Relaxed structures from a DFT study of interstitial Ru in Sb2S3 (Pnma)

They can include metastable forms and reference structures, such as a clean host or a free molecule. Learned potentials proposed many of the starting structures, and made any amorphous part.

A periodic cell (RuS36Sb24, charge -4), relaxed in r2SCAN+rVV10 with forces of up to 0.21 eV/Å left:
61
Lattice="0 0 -11.2231 0 -11.4668 0 -11.522 0 0" pbc="T T T"
Sb -7.656 -10.15 -11.207
Sb -1.99 -6.768 -10.696
S -1.695 -1.387 -10.378
Sb -9.82 -6.907 -10.272
S -9.615 -1.402 -10.26
S -5.735 -1.455 -10.174
Sb -5.747 -6.571 -10.139
S -1.946 -9.075 -9.736
S -5.867 -9.108 -9.602
S -9.56 -9.147 -9.436
Sb -4.428 -3.527 -9.317
Sb -11.513 -2.632 -9.181
Sb -7.649 -2.614 -9.162
S -3.645 -6.407 -8.676
S -0.337 -6.345 -8.731
S -7.639 -6.147 -8.524
Ru -1.872 -8.016 -7.604
S -7.654 -0.552 -7.474
S -0.028 -0.675 -7.449
S -3.707 -0.511 -7.337
Sb -3.969 -9.339 -6.873
Sb -7.617 -8.203 -6.942
Sb -11.22 -9.14 -6.841
S -9.54 -3.467 -6.622
S -5.721 -3.407 -6.596
S -1.886 -3.495 -6.532
S -9.691 -7.175 -6
Sb -9.578 -1.171 -5.79
Sb -5.699 -1.102 -5.754
S -5.806 -7.078 -5.726
S -1.905 -6.897 -5.561
Sb -1.899 -1.188 -5.59
Sb -7.564 -4.594 -4.9
Sb -3.656 -4.589 -4.856
Sb 0.001 -4.605 -4.882
S -7.706 -9.931 -4.54
S -0.207 -9.931 -4.494
S -3.793 -9.905 -4.399
S -11.404 -2.275 -3.872
S -3.828 -2.2 -3.879
S -7.641 -2.299 -3.829
Sb -1.932 -8.377 -3.475
Sb -5.872 -8.718 -3.269
Sb -9.572 -8.844 -3.093
S -9.511 -5.235 -3.089
S -5.741 -5.148 -3.06
S -1.86 -5.02 -3.052
S -9.664 -10.969 -1.875
S -5.816 -10.867 -1.838
S -1.947 -10.782 -1.788
Sb -9.548 -3.145 -1.754
Sb -5.798 -3.033 -1.78
Sb -1.767 -2.809 -1.474
S -7.799 -7.986 -1.17
S -3.98 -7.935 -1.106
S -11.411 -7.944 -1.011
S -3.749 -4.161 -0.463
S -11.49 -4.232 -0.396
S -7.63 -4.165 -0.355
Sb -0.119 -10.345 -0.114
Sb -3.921 -10.194 -0.116

A periodic cell (RuS72Sb48, charge -4), relaxed in r2SCAN+rVV10:
121
Lattice="0 11.4668 -11.2231 0 -11.4668 -11.2231 -11.522 0 -11.2231" pbc="T T T"
Sb -11.294 2.299 -29.299
Sb -9.566 -1.227 -28.107
S -7.823 1.457 -26.975
S -11.486 -2.35 -26.379
S -7.724 -2.345 -26.318
S -9.612 -5.262 -25.557
Sb -9.564 2.573 -25.507
S -9.63 6.185 -25.55
S -9.8 0.444 -24.263
S -5.856 0.493 -24.257
Sb -9.532 -3.217 -24.104
Sb -5.794 -3.225 -24.093
S -7.833 3.374 -23.627
S -11.517 3.504 -23.293
S -11.464 -4.297 -22.775
S -7.67 -4.324 -22.802
S -7.746 7.266 -22.82
Sb -3.993 1.234 -22.47
Sb -7.606 1.245 -22.354
Sb -9.69 4.514 -21.685
Sb -9.738 -6.898 -21.488
S -9.538 -1.462 -21.409
S -5.734 -1.508 -21.425
S -1.958 -1.46 -21.407
S -9.74 10.05 -21.446
Sb -5.679 5.457 -21.304
S -5.756 2.329 -20.99
S -1.963 2.369 -20.981
S -9.646 -9.264 -20.877
S -9.471 2.332 -20.612
Sb -7.78 8.895 -20.306
Sb -3.867 -2.666 -20.215
Sb -11.451 -2.632 -20.241
Sb -7.667 -2.549 -20.09
S -7.859 -6.286 -19.874
S -3.951 -6.278 -19.879
S -11.503 5.193 -19.901
S -3.512 5.165 -19.919
S -7.6 5.391 -19.716
Ru -1.912 3.485 -18.849
S -7.727 10.93 -18.713
S -3.816 -0.661 -18.633
S -0.063 -0.692 -18.612
S -7.667 -0.509 -18.644
Sb -11.473 3.093 -18.367
Sb -7.492 3.235 -18.337
Sb -7.852 -8.301 -18.238
Sb -4.106 2.335 -18.111
S -5.8 -3.475 -17.865
S -9.592 7.977 -17.858
S -5.823 8.025 -17.863
S -1.952 -3.584 -17.791
S -9.573 -3.456 -17.821
S -1.937 -7.237 -17.229
S -9.518 4.286 -17.198
S -9.763 -7.194 -17.138
S -5.871 -7.173 -17.148
S -5.568 4.283 -17.131
Sb -5.715 10.385 -17.055
Sb -5.782 -1.192 -16.963
Sb -9.817 -1.166 -16.871
Sb -1.893 -1.313 -16.822
S -1.929 4.536 -16.805
Sb -7.729 6.903 -16.18
Sb -3.885 6.888 -16.153
Sb -7.768 -4.627 -16.088
Sb -0.073 -4.675 -16.026
Sb -3.789 -4.635 -15.976
S -11.39 1.453 -15.95
S -3.944 -9.976 -15.815
S -7.562 1.468 -15.821
S -3.736 1.491 -15.731
S -0.24 1.454 -15.749
S -3.891 9.226 -15.154
S -11.521 -2.286 -15.102
S -3.883 -2.345 -15.07
S -7.688 -2.372 -15.009
Sb -1.925 3.041 -14.807
Sb -9.605 2.533 -14.615
Sb -5.824 -8.927 -14.495
Sb -2.019 -8.902 -14.408
Sb -5.809 2.592 -14.423
S -5.762 6.235 -14.351
S -5.791 -5.258 -14.277
S -1.908 -5.183 -14.295
S -1.968 6.352 -14.339
S -1.884 -11.04 -13.181
Sb -5.912 -3.101 -13.054
S -9.561 0.488 -13.116
Sb -9.705 -3.21 -12.955
S -5.668 0.509 -13.029
S -1.963 0.639 -12.921
Sb -1.98 8.355 -12.832
S -3.818 -8.113 -12.558
S -0.004 -8.094 -12.488
Sb -1.743 -2.833 -12.523
S -7.647 3.409 -12.324
S -3.9 3.468 -12.082
S -3.717 -4.18 -11.681
S -3.847 7.18 -11.569
S -0.089 7.191 -11.584
Sb -0.057 -10.342 -11.468
Sb -0.073 1.092 -11.293
Sb -7.745 1.198 -11.258
Sb -3.836 1.135 -11.226
Sb -1.912 -6.792 -10.7
Sb -5.804 4.497 -10.457
S -1.698 -1.496 -10.288
Sb -1.984 4.551 -10.322
S -5.832 -1.528 -10.209
S -5.893 2.268 -9.448
S -1.976 2.284 -9.362
Sb -4.363 -3.423 -9.329
Sb -0.051 8.813 -9.046
S -0.26 -6.413 -8.748
S -3.854 -0.571 -7.425
S -0.032 -0.59 -7.444
Sb -3.917 3.106 -7.148
S -1.935 -3.464 -6.6
Sb -2.118 -1.146 -5.685
Sb -0.157 -4.599 -4.961

A periodic cell (RuS72Sb48, charge -4), relaxed in r2SCAN+rVV10 with forces of up to 0.10 eV/Å left:
121
Lattice="0 11.4668 -11.2231 0 -11.4668 -11.2231 -11.522 0 -11.2231" pbc="T T T"
S -11.499 -0.484 -29.868
Sb -9.503 -1.146 -28.16
Sb -11.484 -4.512 -27.328
S -7.787 1.487 -27.136
S -7.661 -2.276 -26.383
S -11.507 -2.222 -26.391
Sb -9.587 2.642 -25.917
S -9.622 -5.166 -25.606
S -9.469 6.229 -25.45
S -5.903 0.407 -24.292
S -9.597 0.674 -24.275
Sb -5.766 -3.179 -24.066
Sb -9.531 -3.063 -24.08
S -11.416 -8.077 -23.608
S -7.663 3.592 -23.427
S -11.519 -4.13 -22.907
S -7.796 -4.296 -22.736
S -11.469 7.219 -22.73
S -7.574 7.183 -22.727
Sb -7.731 1.062 -22.562
Sb -3.749 1.271 -22.323
S -9.15 -1.193 -21.888
Sb -9.481 -6.899 -21.823
Sb -5.899 4.578 -21.827
Sb -9.643 4.594 -21.67
S -1.933 -1.485 -21.386
S -5.734 -1.426 -21.366
S -9.646 10.051 -21.371
S -1.928 2.257 -20.817
S -9.65 2.337 -20.679
S -9.715 -9.061 -20.64
S -5.653 2.426 -20.626
Sb -7.764 -2.496 -20.369
Sb -7.619 8.972 -20.377
Sb -3.855 -2.558 -20.101
S -7.686 -6.245 -19.972
S -7.688 5.228 -19.973
S -3.825 -6.23 -19.926
S -3.776 5.428 -19.747
S -7.842 -0.525 -18.648
S -3.875 -0.489 -18.642
S -7.536 10.939 -18.646
Sb -3.81 3.246 -18.494
Sb -0.045 3.241 -18.476
Sb -7.69 -8.301 -18.432
Sb -7.689 3.169 -18.449
S -5.818 -3.423 -17.887
S -1.926 -3.37 -17.888
S -9.564 8.042 -17.893
S -5.64 7.974 -17.756
S -9.731 -3.494 -17.737
S -9.619 -7.167 -17.201
S -5.786 -7.153 -17.186
S -9.6 4.312 -17.2
S -5.753 4.294 -17.207
S -1.937 -7.124 -17.133
S -1.918 4.275 -17.054
Sb -9.671 -1.187 -16.894
Sb -5.852 -1.15 -16.93
Sb -1.918 -1.116 -16.913
Sb -5.688 10.273 -16.891
Sb -7.723 -4.555 -16.089
Sb -3.889 -4.513 -16.09
Sb -7.648 6.907 -16.115
Sb -3.84 6.867 -15.965
S -7.603 1.486 -15.902
S -3.841 1.461 -15.778
S -0.009 1.462 -15.78
S -3.855 -9.959 -15.718
S -3.868 -2.214 -15.169
S -7.709 -2.27 -15.141
S -3.912 9.092 -14.854
S -11.466 -2.376 -14.835
Sb -5.791 2.638 -14.697
Sb -1.928 2.631 -14.585
Sb -1.929 -8.885 -14.425
S -5.747 -5.16 -14.362
S -1.929 -5.106 -14.373
Sb -9.649 2.532 -14.355
Sb -5.734 -8.945 -14.34
S -5.907 6.227 -14.245
S -1.934 6.19 -14.159
S -9.494 0.421 -13.067
S -5.793 0.667 -13.056
S -1.928 0.61 -13.029
S -1.931 -10.921 -12.934
Sb -1.919 -3.002 -12.942
Sb -9.615 -3.166 -12.846
Sb -5.838 -3.05 -12.838
Sb -1.931 8.288 -12.796
S -3.975 -8.085 -12.385
S -3.838 3.514 -12.23
S -0.022 3.522 -12.221
S -7.717 3.578 -12.215
S -3.845 -4.122 -11.676
S -3.917 7.21 -11.505
Sb -7.661 1.082 -11.332
Sb -3.844 1.236 -11.258
Sb -0.056 1.238 -11.25
Sb -0.094 -10.198 -11.118
S -6.213 -1.191 -10.647
Sb -1.927 4.614 -10.534
S -1.901 -1.261 -10.364
Sb -5.736 4.596 -10.444
Sb -1.929 -6 -10.264
S -5.735 2.322 -9.481
S -1.933 2.333 -9.545
Sb -3.617 -2.668 -9.126
Sb -0.201 -2.674 -9.118
Sb -0.001 8.918 -8.882
S -0.047 5.245 -8.705
S -0.067 -6.058 -8.532
Ru -1.914 -4.294 -8.297
S -3.688 -0.608 -7.324
S -0.148 -0.612 -7.327
Sb -3.853 3.23 -7.159
Sb -0.006 3.229 -7.179
S -1.921 -3.509 -6.171
Sb -1.92 -1.008 -5.593
Sb -0.014 -4.599 -4.73
S -0.009 1.509 -4.501

A periodic cell (RuS36Sb24, charge -4), relaxed in r2SCAN+rVV10 with forces of up to 0.17 eV/Å left:
61
Lattice="0 0 -11.2231 0 -11.4668 0 -11.522 0 0" pbc="T T T"
Sb -1.878 -6.762 -10.665
Sb -5.598 -6.934 -10.351
S -2.123 -1.311 -10.407
S -5.779 -1.413 -10.267
Sb -9.627 -6.847 -10.204
S -9.598 -1.348 -10.222
S -1.896 -9.083 -9.739
S -5.796 -9.226 -9.558
S -9.512 -9.192 -9.538
Sb -10.995 -3.274 -9.382
Sb -8.052 -3.081 -9.324
Sb -3.86 -2.58 -9.308
S -3.577 -6.376 -8.753
S -0.203 -6.37 -8.706
S -7.657 -6.233 -8.608
Ru -1.936 -7.997 -7.604
S -3.792 -0.622 -7.417
S -7.731 -0.537 -7.379
S -0.105 -0.48 -7.351
Sb -11.354 -9.301 -6.893
Sb -7.63 -8.216 -6.861
Sb -4.105 -9.098 -6.836
S -5.756 -3.442 -6.571
S -1.929 -3.478 -6.468
S -9.706 -3.375 -6.489
S -5.595 -7.113 -5.931
S -9.46 -7.053 -5.751
Sb -5.863 -1.124 -5.79
Sb -1.96 -1.127 -5.691
Sb -9.568 -1.04 -5.715
S -1.924 -6.877 -5.555
Sb -7.791 -4.561 -4.896
Sb -0.199 -4.592 -4.833
Sb -3.931 -4.538 -4.804
S -7.657 -9.884 -4.535
S -0.087 -9.889 -4.454
S -3.713 -9.896 -4.434
S -7.719 -2.238 -3.861
S -3.893 -2.252 -3.713
S -0.028 -2.26 -3.685
Sb -1.908 -8.384 -3.479
Sb -9.511 -8.732 -3.242
Sb -5.764 -8.744 -3.087
S -9.554 -5.161 -3.055
S -5.865 -5.16 -3.03
S -1.975 -5.074 -2.985
S -9.564 -10.891 -1.892
S -5.734 -10.919 -1.878
Sb -9.623 -3.009 -1.871
S -1.875 -10.788 -1.829
Sb -2.013 -2.852 -1.683
Sb -5.789 -3.064 -1.593
S -7.621 -8.002 -1.128
S -3.932 -7.986 -1.077
S -11.361 -7.949 -1.071
S -11.485 -4.196 -0.451
S -3.873 -4.195 -0.366
S -7.715 -4.28 -0.335
Sb -11.478 -10.25 -0.16
Sb -3.722 -10.4 -0.092
Sb -7.617 -10.239 -0.034

A periodic cell (RuS72Sb48, charge -4), relaxed in r2SCAN+rVV10:
121
Lattice="0 11.4668 -11.2231 0 -11.4668 -11.2231 -11.522 0 -11.2231" pbc="T T T"
Sb -11.268 2.334 -29.284
Sb -9.571 -1.186 -28.097
S -7.786 1.495 -26.995
S -7.714 -2.307 -26.267
S -11.516 -2.362 -26.235
Sb -9.557 2.65 -25.652
S -9.582 -5.239 -25.524
S -9.596 6.208 -25.43
Sb -9.617 -3.093 -24.31
S -5.825 0.491 -24.309
S -9.705 0.558 -24.257
Sb -5.699 -3.091 -23.974
S -11.486 -8.096 -23.674
S -7.723 3.414 -23.52
S -11.464 3.528 -23.297
S -11.52 -4.252 -22.849
S -7.743 -4.287 -22.805
S -7.675 7.181 -22.676
Sb -3.901 1.101 -22.591
Sb -11.504 -10.298 -22.55
Sb -7.691 1.189 -22.441
S -5.576 -1.394 -21.558
Sb -9.538 4.538 -21.633
S -9.633 -1.367 -21.494
Sb -5.627 4.569 -21.474
Sb -9.707 -6.816 -21.441
S -1.862 -1.418 -21.392
S -9.624 10.016 -21.318
S -1.919 2.352 -20.961
S -9.622 -9.197 -20.836
S -5.732 2.181 -20.848
S -9.476 2.288 -20.653
Sb -11.093 -3.178 -20.564
Sb -8.155 -3.141 -20.559
Sb -3.864 -2.633 -20.417
Sb -7.69 8.923 -20.044
S -3.856 -6.248 -19.88
S -3.585 5.047 -19.937
S -11.425 5.2 -19.864
S -7.848 -6.24 -19.83
S -7.478 5.181 -19.833
Ru -1.919 3.488 -18.824
S -3.86 -0.659 -18.596
S -11.498 -0.591 -18.597
S -7.743 -0.593 -18.594
S -0.089 -0.642 -18.571
S -7.69 10.961 -18.552
Sb -11.432 3.14 -18.334
Sb -7.814 -8.275 -18.242
Sb -7.501 3.161 -18.184
Sb -4.072 2.315 -18.056
S -9.615 8.017 -17.816
S -5.76 8.035 -17.761
S -1.955 -3.565 -17.738
S -5.808 -3.519 -17.741
S -9.647 -3.452 -17.637
S -5.812 -7.158 -17.152
S -1.896 -7.205 -17.179
S -9.739 -7.179 -17.096
S -9.5 4.312 -17.126
S -5.616 4.3 -17.052
Sb -9.615 -1.041 -16.979
Sb -2.039 -1.258 -16.879
Sb -5.933 -1.189 -16.911
S -1.93 4.56 -16.778
Sb -5.589 10.301 -16.808
Sb -7.773 -4.571 -16.058
Sb -3.961 -4.6 -16.027
Sb -0.129 -4.626 -16.016
Sb -7.604 6.874 -16.037
Sb -3.781 6.882 -16.03
S -3.884 -9.972 -15.825
S -11.454 1.523 -15.793
S -7.543 1.505 -15.723
S -3.676 1.49 -15.679
S -0.143 1.524 -15.682
S -3.883 -2.357 -15
S -7.669 -2.341 -14.979
S -3.872 9.203 -14.984
Sb -1.933 3.09 -14.768
Sb -5.735 -8.886 -14.482
Sb -1.905 -8.896 -14.467
Sb -9.585 2.575 -14.436
Sb -5.777 2.639 -14.346
S -5.794 -5.272 -14.242
S -1.929 -5.207 -14.237
S -5.801 6.266 -14.225
S -1.971 6.314 -14.203
S -1.888 -11 -13.113
S -9.507 0.491 -13.038
S -5.642 0.525 -12.976
S -1.904 0.682 -12.922
Sb -1.846 8.418 -12.87
Sb -9.568 -3.214 -12.79
Sb -5.835 -3.208 -12.838
Sb -2.053 -3.042 -12.767
S -3.886 -8.105 -12.455
S -7.591 3.419 -12.319
S -3.829 3.519 -12.065
S -3.867 -4.277 -11.513
S -3.856 7.2 -11.506
S -0.016 7.229 -11.509
Sb -0.033 1.167 -11.258
Sb -3.717 1.104 -11.193
Sb -7.638 1.208 -11.232
Sb -1.95 -6.798 -10.663
Sb -5.649 4.524 -10.456
Sb -1.851 4.581 -10.37
S -2.176 -1.388 -10.344
S -5.825 -1.411 -10.099
S -5.838 2.321 -9.399
S -1.881 2.317 -9.378
Sb -3.833 -2.566 -9.053
Sb -0.004 8.828 -8.961
S -0.268 -6.353 -8.73
S -3.763 -0.57 -7.35
Sb -3.879 3.157 -7.163
S -1.891 -3.493 -6.471
Sb -1.761 -1.146 -5.659
Sb -0.041 -4.574 -4.792
S -0.046 -2.306 -3.658

A periodic cell (RuS36Sb24, charge -3, atomic moments summing to 0.8 μB), relaxed in r2SCAN+rVV10:
61
Lattice="0 0 -11.2231 0 -11.4668 0 -11.522 0 0" pbc="T T T"
Sb -1.926 -6.84 -10.493
Sb -9.653 -6.789 -10.4
Sb -5.716 -6.802 -10.414
S -9.654 -1.408 -10.128
S -5.727 -1.415 -10.115
S -1.905 -1.326 -10.139
S -1.936 -9.123 -9.502
S -5.701 -9.067 -9.371
S -9.623 -9.045 -9.369
Sb -0.024 -2.564 -8.987
Sb -7.685 -2.539 -8.913
Sb -3.837 -2.548 -8.876
S -7.671 -6.156 -8.647
S -3.755 -6.204 -8.624
S -0.064 -6.212 -8.647
Sb -7.702 -8.305 -7.365
S -11.493 -0.541 -7.36
S -7.69 -0.53 -7.413
S -3.797 -0.487 -7.392
Sb -3.752 -8.33 -7.287
Sb -0.024 -8.328 -7.282
S -5.633 -3.416 -6.83
S -9.574 -3.503 -6.666
S -1.855 -3.584 -6.548
S -9.637 -7.193 -6.044
S -5.711 -7.207 -6.039
S -1.884 -7.228 -5.861
Sb -9.578 -1.266 -5.688
Sb -5.649 -1.25 -5.71
Sb -1.838 -0.75 -5.5
Sb -3.594 -4.516 -5.015
Sb -11.473 -4.521 -4.936
S -0.236 -10.277 -4.782
S -3.663 -10.271 -4.743
S -7.802 -10.005 -4.711
Sb -7.349 -5.029 -4.64
S -3.915 -2.329 -3.895
S -11.434 -2.316 -3.846
Sb -6.104 -8.504 -3.684
S -7.689 -2.636 -3.7
Sb -1.945 -9.01 -3.566
Sb -9.491 -8.502 -3.577
S -1.887 -5.137 -3.139
S -5.67 -5.352 -2.808
Ru -7.827 -6.776 -2.725
S -9.793 -5.398 -2.746
S -5.87 -10.758 -1.798
S -9.531 -10.715 -1.791
S -1.913 -10.909 -1.748
Sb -9.504 -3.134 -1.729
Sb -5.748 -3.099 -1.625
Sb -1.913 -3.146 -1.52
S -3.883 -7.911 -0.969
S -11.495 -7.914 -0.935
S -7.638 -7.863 -0.692
S -3.789 -4.234 -0.273
S -7.628 -4.143 -0.279
S -0.079 -4.188 -0.221
Sb -7.697 -10.356 -0.124
Sb -3.933 -10.212 -0.11
Sb 0 -10.225 -0.091

A periodic cell (RuS36Sb24, charge -2), relaxed in r2SCAN+rVV10 with forces of up to 0.20 eV/Å left:
61
Lattice="0 0 -11.2231 0 -11.4668 0 -11.522 0 0" pbc="T T T"
Sb -7.795 -10.672 -11.157
Sb -5.913 -6.904 -10.652
Sb -9.525 -6.919 -10.609
Sb -1.946 -6.908 -10.561
S -6.037 -1.116 -10.391
S -9.458 -1.117 -10.326
S -1.985 -1.429 -10.199
S -1.953 -9.189 -9.584
S -9.708 -9.088 -9.46
S -5.718 -9.069 -9.45
Sb -7.717 -2.384 -9.139
Sb -3.74 -2.831 -8.977
Sb -0.249 -2.846 -8.988
S -7.715 -6.211 -8.803
S -3.707 -6.179 -8.718
S -0.19 -6.168 -8.687
Ru -1.993 -4.476 -8.142
Sb -7.69 -8.251 -7.305
S -3.782 -0.672 -7.308
S -0.118 -0.685 -7.321
S -7.705 -0.518 -7.316
Sb -3.841 -8.244 -7.22
Sb -0.023 -8.234 -7.214
S -9.629 -3.531 -6.488
S -5.776 -3.514 -6.486
S -1.914 -3.472 -6.197
S -9.607 -7.139 -6.003
S -5.76 -7.121 -6.03
S -1.927 -7.148 -5.859
Sb -9.669 -1.228 -5.644
Sb -5.767 -1.217 -5.628
Sb -1.956 -1.003 -5.598
Sb -7.681 -4.564 -4.804
Sb -11.488 -4.594 -4.719
Sb -3.862 -4.583 -4.726
S -7.725 -9.976 -4.634
S -0.021 -9.969 -4.557
S -3.921 -9.948 -4.568
S -7.702 -2.307 -3.794
S -11.488 -2.317 -3.713
S -3.905 -2.308 -3.721
Sb -9.601 -8.909 -3.302
Sb -5.854 -8.873 -3.317
Sb -1.967 -8.86 -3.324
S -9.556 -5.212 -2.973
S -5.81 -5.205 -2.967
S -1.936 -5.212 -2.981
S -9.608 -10.95 -1.836
S -5.836 -10.901 -1.838
S -1.977 -10.918 -1.802
Sb -9.605 -3.117 -1.586
Sb -5.78 -3.111 -1.588
Sb -1.933 -3.107 -1.564
S -3.917 -8.009 -1.09
S -0.001 -8.042 -1.093
S -7.709 -7.858 -0.995
S -0.02 -4.254 -0.322
S -3.842 -4.237 -0.292
S -7.688 -4.195 -0.211
Sb -3.942 -10.267 -0.058
Sb -0.1 -10.288 -0.052

A periodic cell (RuS72Sb48, charge -2), relaxed in r2SCAN+rVV10:
121
Lattice="0 11.4668 -11.2231 0 -11.4668 -11.2231 -11.522 0 -11.2231" pbc="T T T"
S -11.49 -0.494 -29.791
Sb -9.546 -1.172 -28.085
Sb -11.492 -4.53 -27.273
S -11.497 1.479 -26.979
S -7.696 1.482 -27.037
S -7.68 -2.302 -26.267
S -11.508 -2.241 -26.325
Sb -9.584 2.625 -25.808
S -9.644 -5.2 -25.525
S -9.492 6.214 -25.42
S -9.567 0.613 -24.257
S -5.775 0.497 -24.25
Sb -5.766 -3.188 -24.029
Sb -9.581 -3.136 -23.995
S -11.491 -8.053 -23.505
S -7.665 3.559 -23.425
S -7.769 -4.293 -22.703
S -11.487 7.207 -22.695
S -7.593 7.188 -22.705
Sb -11.515 -10.304 -22.49
Sb -3.906 1.172 -22.483
Sb -7.815 1.092 -22.448
Sb -9.463 -6.902 -21.774
S -9.207 -1.189 -21.763
Sb -5.912 4.579 -21.775
Sb -9.642 4.574 -21.734
S -5.699 -1.408 -21.347
S -1.923 -1.426 -21.324
S -9.652 10.061 -21.348
S -9.626 2.298 -20.736
S -1.918 2.269 -20.746
S -9.663 -9.088 -20.649
S -5.707 2.394 -20.621
Sb -7.731 -2.437 -20.292
Sb -7.623 9.011 -20.306
Sb -3.832 -2.529 -20.064
S -7.653 -6.249 -19.971
S -7.725 5.23 -19.965
S -3.829 -6.278 -19.941
S -3.693 5.296 -19.903
S -7.793 -0.51 -18.578
S -3.869 -0.491 -18.564
S -7.564 10.94 -18.582
Sb -7.69 -8.279 -18.457
Sb -7.68 3.191 -18.464
Sb -3.823 3.214 -18.451
Sb -0.022 3.225 -18.441
S -5.803 -3.429 -17.809
S -1.914 -3.38 -17.825
S -9.56 8.028 -17.816
S -9.659 -3.519 -17.703
S -5.699 7.949 -17.709
S -9.595 -7.155 -17.197
S -5.762 -7.156 -17.179
S -9.616 4.31 -17.17
S -5.764 4.313 -17.21
S -1.93 -7.15 -17.13
S -1.92 4.266 -17.058
Sb -9.658 -1.22 -16.842
Sb -5.806 -1.167 -16.848
Sb -1.916 -1.145 -16.808
Sb -5.693 10.249 -16.847
Sb -7.667 -4.562 -16.021
Sb -3.86 -4.534 -16.034
Sb -7.671 6.902 -16.038
Sb -11.475 -4.618 -15.942
Sb -3.868 6.843 -15.949
S -3.852 -9.966 -15.77
S -7.669 1.488 -15.816
S -3.869 1.481 -15.762
S -3.844 -2.237 -15.107
S -7.678 -2.293 -15.041
S -11.478 -2.383 -14.869
S -3.886 9.08 -14.878
Sb -5.784 2.642 -14.591
Sb -1.925 2.617 -14.558
Sb -5.782 -8.922 -14.48
Sb -1.93 -8.891 -14.479
Sb -9.593 2.548 -14.484
S -5.707 -5.191 -14.293
S -1.917 -5.159 -14.32
S -5.862 6.214 -14.206
S -1.92 6.182 -14.178
S -1.937 -10.943 -12.985
S -9.591 0.492 -13.033
S -5.813 0.638 -13.032
S -1.93 0.563 -13.033
Sb -9.618 -3.178 -12.809
Sb -1.915 -3.108 -12.79
Sb -1.937 8.249 -12.782
Sb -5.78 -3.106 -12.748
S -3.886 -8.039 -12.265
S -3.844 3.468 -12.247
S -0.017 3.463 -12.242
S -7.701 3.551 -12.226
S -0.037 -4.26 -11.558
S -3.799 -4.25 -11.551
S -3.892 7.2 -11.467
Sb -3.842 1.19 -11.265
Sb -0.078 1.181 -11.256
Sb -7.626 1.107 -11.234
Sb -1.913 -6.946 -10.526
S -6.164 -1.18 -10.549
Sb -5.729 4.575 -10.516
Sb -1.923 4.595 -10.482
S -1.902 -1.394 -10.25
S -1.929 2.283 -9.555
S -5.751 2.294 -9.523
Sb -3.664 -2.764 -9.017
Sb -0.187 -2.795 -8.997
Sb -0.007 8.936 -8.843
S -0.145 -6.159 -8.654
S -0.032 5.194 -8.714
Ru -1.948 -4.423 -8.182
S -3.724 -0.655 -7.315
S -0.113 -0.667 -7.316
Sb -3.848 3.196 -7.151
Sb -0.009 3.199 -7.143
S -1.909 -3.504 -6.199
Sb -1.917 -1.011 -5.599
S -0.002 1.493 -4.54

A periodic cell (RuS36Sb24, charge -3, atomic moments summing to 0.8 μB), relaxed in r2SCAN+rVV10 with forces of up to 0.11 eV/Å left:
61
Lattice="0 0 -11.2231 0 -11.4668 0 -11.522 0 0" pbc="T T T"
Sb -7.771 -10.727 -11.216
Sb -3.862 -10.136 -11.131
Sb -0.175 -10.149 -11.088
Sb -5.902 -6.914 -10.66
Sb -9.547 -6.927 -10.597
S -6.09 -1.181 -10.451
S -2.071 -1.343 -10.36
Sb -1.909 -6.218 -10.262
S -9.509 -1.213 -10.26
S -1.96 -9.178 -9.486
S -9.733 -9.065 -9.393
S -5.695 -9.038 -9.407
Sb -0.349 -2.741 -9.26
Sb -7.717 -2.486 -9.17
Sb -3.718 -2.839 -9.12
S -7.718 -6.227 -8.765
S -3.775 -6.105 -8.564
S -0.085 -6.156 -8.511
Ru -1.932 -4.439 -8.295
S -3.773 -0.694 -7.372
S -7.671 -0.563 -7.368
S -0.139 -0.649 -7.389
Sb -7.686 -8.252 -7.235
Sb -3.81 -8.255 -7.179
Sb -0.021 -8.314 -7.191
S -9.675 -3.524 -6.587
S -5.707 -3.542 -6.523
S -1.93 -3.552 -6.192
S -9.598 -7.221 -5.92
S -5.768 -7.171 -5.95
S -1.912 -7.23 -5.806
Sb -9.646 -1.231 -5.704
Sb -5.773 -1.218 -5.697
Sb -1.932 -1.052 -5.697
Sb -7.703 -4.596 -4.882
Sb -11.509 -4.611 -4.752
S -7.71 -10.062 -4.652
Sb -3.892 -4.625 -4.707
S -3.906 -10.004 -4.49
S -0.03 -10.039 -4.463
S -7.72 -2.307 -3.946
S -3.899 -2.355 -3.701
S -11.459 -2.339 -3.733
Sb -5.843 -8.951 -3.267
Sb -9.6 -9.027 -3.243
Sb -1.963 -8.889 -3.22
S -9.525 -5.21 -3.008
S -5.879 -5.207 -3.014
S -1.898 -5.236 -2.965
S -9.553 -11.07 -1.806
S -5.858 -10.953 -1.78
S -1.98 -10.885 -1.699
Sb -9.548 -3.086 -1.67
Sb -1.957 -3.059 -1.728
Sb -5.844 -3.083 -1.632
S -11.451 -8.045 -1.112
S -3.971 -7.991 -1.116
S -7.719 -7.853 -0.932
S -3.908 -4.172 -0.417
S -11.459 -4.141 -0.369
S -7.691 -4.223 -0.226
